Computed values

Calculations on a two-dimensional (2D) nanosheet of Zr₂P₂ClBr (strained -1% along both in-plane axes) with optB88-vdW yield a calculated E_gap of 0.00 eV.
With GW (G₀W₀@LDA), we obtain for MgO (Fm-3m) (-2.4% biaxial strain in the (001) plane, other dimensions held) a calculated E_gap of 7.74 eV. Measurements on unstrained MgO (magnesia, Fm-3m) find a band gap of 7.8 eV.
With HSE06, we obtain for the manganese sulfide MnS₂ (Pnnm) ([100] axis strained uniaxially by +1.5%) a calculated E_gap of 0.00 eV. Experimentally, unstrained MnS2 (Pa-3) has a band gap of 2.0 eV (approximate value quoted from Zhou et al.).
With LDA, we obtain for Cs2HfI6 (Fm-3m) a calculated E_gap of 1.82 eV.
Calculations on YbTe (Fm-3m) with HSE06 (remark: 4f levels left out) yield a calculated E_gap of 2.18 eV. In experiments on it, the band gap is 1.8 eV (rock salt).
Calculations on the lithium gold indium selenide LiAuIn₂Se₄ (I-4) with HSE06@PBE yield a calculated E_gap of 1.05 eV.
With PBE0@PBE, we obtain for wurtzite AlP a calculated E_gap of 3.34 eV. Experimentally, AlP (F-43m) has a band gap of 2.5 eV (0 K).
With B3PW91, we obtain for cubic CdS (F-43m) (-1% isotropic strain within the (110) plane) a calculated E_gap of 2.33 eV. When unstrained CdS (zincblende, F-43m) is measured, the band gap is 2.53 eV (0 K, direct).
With GW (G₀W₀@PBE), we obtain for TiSi₂C₃ (I-4m2) (-2% isotropic strain within the (001) plane) a calculated E_gap of 1.31 eV.
With WC, we obtain for TaVRu₂ intermetallic (P4/mmm) (-1.5% isotropic strain within the (001) plane) a calculated E_gap of 0.00 eV.
With HSE06@PBE, we obtain for the silver gold oxide AgAu₃O₂ (R-3m) a calculated E_gap of 1.64 eV.
Calculations on CuPt-ordered Ga2PAs (R3m) with GW (G₀W₀@PBE) yield a calculated E_gap of 1.53 eV. In experiments on Ga2PAs (alloy, F-43m), the band gap is 2.0 eV (300 K).